DFT results

dolomite-type SrB₂SnO₆ in #148 by GW (G0W0 from PBE) => computed Eg^dir 6.790 eV
LiAsF₆ in #148, +1.6% biaxial strain in (0001), no Poisson relaxation by SCAN => computed Eg^dir 6.373 eV
defect chalcopyrite HgGa2Se4 in I-4, +2% biaxial strain in the (001) plane by PBE0@PBE => computed Eg^dir 2.388 eV [measured: unstrained HgGa2Se4 (thiogallate, I-4): smallest direct gap = 1.95 eV (300 K, optical)]
Ruddlesden-Popper Ba₂PbO₄ in #139, +3.6% [001]/[110] shear strain by WC => computed Eg^dir 1.555 eV
beta-BiI in C2/m, +3.6% biaxial strain in the (100) plane, other dimensions held by HSE06@PBE => computed Eg^dir 0.859 eV [measured: unstrained BiI (C2/m): band gap = 0.09 eV (ARPES)]
ScB₂N₃ in #38 by vdW-DF-cx => computed Eg^dir 0.802 eV
ordered Ga₀.₅Al₁.₅O₃ in #146, -0.75% biaxial strain parallel to (0001) by HSE06@PBE => computed Eg^dir 7.255 eV [measured: Ga0.5Al1.5O3 (alloy, R-3c): band gap = 7.88 eV (film, XPS energy-loss onset)]
wurtzite ZnSe in #186 by GW (G0W0 from PBE) => computed Eg^dir 2.360 eV [measured: band gap = 2.87 eV (single crystal, 15 K, optical transmission)]
BiAlO₃ in #161, at the lattice parameters of BiFeO₃ by r²SCAN (remark: doubtful) => computed Eg^dir 3.689 eV
YScInN₃ in #44 by LDA => computed Eg^dir 1.446 eV
PbS₂O₅ in #14, +3% biaxial strain in (001), no Poisson relaxation by HSE06@PBE => computed Eg^dir 5.006 eV
ordered K₀.₅Rb₀.₅BiF₄ in #10 by HSE06+D3(BJ)-ATM => computed Eg^dir 6.144 eV
ordered Sn₀.₇₅Si₀.₂₅O₂ in #148, ε_[112̄0] = +3%, uniaxial by LDA => computed Eg^dir 1.203 eV
WGeSiO₆ in #3, +0.8% biaxial strain parallel to (010) by PBE => computed Eg^dir 2.874 eV
cristobalite-type BPO₄ in #82 by PBE => computed Eg^dir 7.383 eV
Li₃CuO₃ in #136 by LDA => computed Eg^dir 1.075 eV
SiO₂ in #180, under 6 GPa pressure by optB88-vdW => computed Eg^dir 7.225 eV [measured: SiO2 (P42/mnm) at ambient pressure: optical gap = 8.75 eV (single crystal, 290 K, optical absorption threshold)]
Ti₂N₂O in #36 by B3LYP => computed Eg^dir 3.575 eV
TiSiO₄ in #216 by LDA => computed Eg^dir 4.304 eV
WMoO6 in Cmm2, started as Cmm2 (form 1) by PBE => computed Eg^dir 1.065 eV
rhombohedral LaAlO3 in R-3c by PBE0 => computed Eg^dir 6.326 eV [measured: band gap = 5.6 eV (single crystal, optical measurement)]
HgCd₂S₃ in #186 by HSE06@PBE => computed Eg^dir 1.239 eV
In₂AlP₂As in #156, at the lattice parameters of Ga₂AlP₂As by PBE0@PBE => computed Eg^dir 2.738 eV
cubic KTaO₃ by PW91 => computed Eg^dir 2.828 eV [measured: smallest direct gap = 4.35 eV (single crystal, spectroscopic ellipsometry)]